| compound | space group | theory | calculated electronic band gap [eV] | experimental value |
|---|---|---|---|---|
| Li5CuO3 | P2/m, monoclinic | r²SCANh | 2.70 | - |
| RbKAuSb | Pmmn, orthorhombic | DD-r²SCANH with spin-orbit coupling | 1.84 | - |
| Rb2GeBr6 | Fm-3m, cubic | r²SCAN+rVV10 | 0.88 | - |
| AlF3 | Fd-3m, cubic | HSE | 10.37 | AlF3 (R-3c): band gap = 11.0 eV (approximate value) |
| CsOsO3F3 | R3 | r²SCAN+rVV10 | 3.09 | - |
| CrSCl | Imma, orthorhombic | HSE | 1.05 | - |
| CuAlCl4 | P-42c, tetragonal | HSE | 4.56 | optical gap = 4.3 eV (powder, diffuse reflectance edge) |
| Ca2VO4 | I4/mmm, tetragonal | r²SCAN+U | 0.72 | - |